Crystal; Space group; System; Method; Calculated Eg (direct) [eV]; measured
HfSn₃O₈; #115; -; r2SCAN; 3.152; -
SnO₂; #62; -; PBEsol+U; 1.564; SnO2 (P42/mnm): band gap 3.6 eV (300 K, optical)
SnC; #136; -; PBEsol; 1.063; -
ZnAlBO₄; #82; (001) biaxial strain, ε = -0.8%; DD-r2SCANH; 8.399; -